Computed values

r2SCAN predicts that the orthorhombic Ga4InSb5(010) surface [Cmc21] has a surface energy of 0.4 J/m2.
HSE06 predicts that hexagonal Ag2Li7As3 [P63/m] has a calculated least direct gap of 0.28 eV and a calculated band gap with spin-orbit coupling of 0.21 eV.
r2SCAN+rVV10 gives the rhombohedral ZnCdS2(11-20) surface [R32] a surface energy of 0.4 J/m2.
r2SCAN predicts that the tetragonal Al2BeC2(102) surface [I-42d] has a surface energy of 2.2 J/m2.
r2SCAN+rVV10 gives rhombohedral CrLiTe2 [R-3m] (remark: without spin-orbit coupling) a calculated band gap of 0.3 eV.
the study of adsorption in BEEF-vdW (on RPBE's structures) gives the (100) surface of Ni7RhAs7Se8S [P1] a spread of the adsorption energy of H over BEEF-vdW's ensemble of 0.10 eV, a spread of the adsorption energy of S over BEEF-vdW's ensemble of 0.23 eV and a spread of the adsorption energy of H less that of S over BEEF-vdW's ensemble of 0.21 eV.
r2SCAN predicts that orthorhombic AlTeAt [Pnma] has a formation energy of -0.6 eV/atom.
r2SCAN+rVV10 predicts that monoclinic In2Mn3Cl8 [C2/m] has an elongation of the equilibrium shape of 1.1, a flatness of the equilibrium shape of 1.96, a share of the equilibrium shape on its main form of face of 43 %, a mean surface energy of the equilibrium shape of 0.18 J/m², a formation energy of a 5 nm particle of -1.394 eV per atom and a sphericity of the equilibrium shape of 0.85.
r2SCAN gives orthorhombic Cu2Fe13Si4 [Cmmm] a largest atomic moment of 2.80 μB, a magnetisation of 1.64 T, a size of the spin polarisation at Fermi level of 40 % and a lead of parallel spins over the best other order of 26 meV per magnetic atom.
RPBE predicts that the cubic Ti4C3N(100) surface [Pm-3m] (slab: large) has an adsorption energy of H by RPBE of -0.15 eV.
PBEsol ΔSCF, scaled to measurement predicts that triclinic AlSrLi3O4 [P-1] has an estimated energy of Ce³⁺'s lowest 4f-5d absorption of 2.85 eV.
r2SCAN+rVV10 gives K2ZnZrSe4 [Pmn21] a formation energy of -1.4 eV/atom.